Crystal, Symmetry, System, Method, Remark, Result, measured
intermetallic SrCu, P63/mmc, -, "phonons alone in r2SCAN, at 300 K", -, "electron λ_mfp (300 K, r2SCAN, any SOC correction applied) 18.2 nm; phonon contribution to the electrical resistivity at 300 K at the r2SCAN level, with any spin-orbit coupling (SOC) correction included 11.90 micro-ohm cm", -
CaCoC, P21/c, -, "r2SCAN, harmonic", -, "maximum phonon frequency (r2SCAN) 842 cm^-1; lowest cell-doubling phonon frequency (r2SCAN, negative if imaginary) 70 cm^-1; upper-to-lower edge frequency ratio of the lowest phonon band gap (r2SCAN, 1 if no gap) 1.04; harmonic vibrational heat capacity per unit volume at 298 K calculated with r2SCAN 2.324 MJ/(m³·K)", -
Sc2BiTe, Pbcm, (011) surface, r2SCAN meta-GGA, -, specific surface energy 0.8 J/m2, -
K2NaAlP2, Ibam, -, r2SCAN meta-GGA, -, "r2SCAN phonon thermal conductivity in the a direction at 300 K from Boltzmann transport theory 2.65 W/m·K; κph(300 K) parallel to b from the Peierls–Boltzmann equation at the r²SCAN level 1.65 W/m·K; lattice thermal conductivity κL in the c direction at 300 K from the phonon BTE with the r2SCAN functional 3.84 W/m·K; κ-weighted median phonon MFP (r2SCAN, BTE, 300 K) 22.9 nm; directionally averaged lattice thermal conductivity κl at 300 K for a monoisotopic composition (Peierls–Boltzmann equation, r2SCAN) 2.72 W/m·K; proportion of heat-carrying phonon scattering due to four-phonon interactions in an r2SCAN BTE calculation at 300 K 8.7 %", -
Sc6GeSe5, C2/m, -, anisotropic Eliashberg theory in r2SCAN, -, r2SCAN superconducting critical temperature from the anisotropic Eliashberg equations with any spin–orbit coupling (SOC) correction applied 0.2 K, -
SnS2, Fd-3m, -, r2SCAN meta-GGA, -, calculated band-gap energy 1.5 eV, "SnS2 (berndtite, P-3m1): band gap = 2.1 eV"
ScGaO3 (scandium gallium oxide), C2/m, -, r2SCANh, -, net spin moment 0.0 μ_B/atom, -
Ag2CdSiS4, I-42m, start: r²SCAN, GW (G0W0 from r2SCAN), -, calculated band-gap energy 2.3 eV, "Ag2CdSiS4 (Pmn21): band gap = 2.56 eV (powder, diffuse reflectance)"
La5Au2, C2/c, (11-3) surface, r2SCAN meta-GGA, perhaps lowered by a distortion, specific surface energy 0.8 J/m2, -
intermetallic SrErCd4, P6/mmm, "wavelength: 633, thickness: 10", "r2SCAN, for the best-conducting or the mean polarisation", above a zero of ε1 at 2.66 eV that is too damped to count, lowest plasmon energy ħω_p (highest-conductivity or averaged polarization) 10.17 eV, -
SmMoO4Cl, C2/m, -, HSE06 hybrid DFT, -, volume 18 A^3/atom, -
YZr4N4 (yttrium zirconium nitride), I4/m, -, r2SCAN meta-GGA, -, "r2SCAN resistivity of a square wire of width 8 nm at 300 K, including any spin-orbit correction 39.2 micro-ohm cm; Drude momentum relaxation time of electrons at 300 K in r2SCAN, with any spin-orbit coupling correction included 8.8 fs; resistivity due to phonon scattering at 77 K, calculated with Ziman's formula 2.53 micro-ohm cm; unscreened plasma frequency (r2SCAN, spin-orbit corrected where applicable) 4.13 eV; d ln ρe-ph/dT at T = 300 K (r2SCAN, SOC-corrected where applicable) 0.445 % per K; resistivity along the most resistive direction divided by that along the least resistive (r²SCAN, any spin-orbit correction included) 1.49", -
chalcopyrite AgInS2, I-42d, -, HSE06 hybrid DFT, -, formation energy from the elements -0.6 eV/atom, -
SrRu4Sb12, Im-3, (110) surface, r2SCAN meta-GGA, -, specific surface energy 1.0 J/m2, -
K5Na3Ta5Nb3O24, P1, -, HSE06 hybrid DFT, -, calculated band-gap energy 3.6 eV, -
CuGa2AsS2, I-4m2, -, Boltzmann equation in r2SCAN, -, "wave-like tunneling fraction of the lattice thermal conductivity at 300 K from the Boltzmann transport equation with r2SCAN 1.10 %; highest-to-lowest directional ratio of lattice thermal conductivity κl at 300 K obtained by solving the BTE with r2SCAN force constants 1.54; κ_lat along the lowest-conductivity axis (T = 300 K, BTE, r²SCAN) 7.45 W/m·K; ⟨Γ/ω⟩ (phonon BTE, r2SCAN, 300 K) 1.75 %; Tr(κL)/3 at 300 K from DFT (r2SCAN) and the Boltzmann transport equation 10.11 W/m·K", -
Cu2MnAl Heusler alloy, Fm-3m, (110) surface, r2SCAN meta-GGA, -, E_vac − EF 4.5 eV, -
Hf7ZrO16 (hafnium zirconium oxide), P1, (01-1)-oriented surface, r2SCAN meta-GGA, -, specific surface energy 1.4 J/m2, -
AgCuZnSiTe4, I-4, -, r2SCAN meta-GGA, -, ε_elec from r2SCAN 10.01, -
olivine-type Ca2SiSe4, -, -, "r2SCAN, harmonic", -, "minimum optical phonon frequency at q = 0 (r2SCAN, imaginary given as negative) 32 cm^-1; frequency of the top phonon branch at Γ at the r2SCAN level, ignoring LO-TO splitting 442 cm^-1; lowest cell-doubling phonon frequency (r2SCAN, negative if imaginary) 22 cm^-1; r2SCAN most negative phonon frequency (0 if no imaginary modes) 0 cm^-1; maximum phonon frequency (r2SCAN) 459 cm^-1; average phonon frequency ⟨ω⟩ calculated with r2SCAN 177 cm^-1", -
Ag2HgSiTe4, I-4, -, r2SCAN+rVV10, -, D_calc 6.39 g/cm³; formation energy ΔEcp relative to the most competing phases 10 meV per atom; cohesive energy 2.84 eV/atom, -
Ta2Ru6B (tantalum ruthenium boride), Fm-3m, -, isotropic Eliashberg theory in PBEsol, -, superconducting Tc within the isotropic approximation to Eliashberg theory 1.3 K, -
Cu2Ga2Te3S, Fmm2, -, r2SCAN+rVV10, -, formation energy from the elements -0.4 eV/atom, -
Zn2CoV2O8, Cmce, -, derived from displacements and Berry phases for the dielectric response (r2SCAN+U), -, ω_min of the polar optical modes 109 cm^-1, -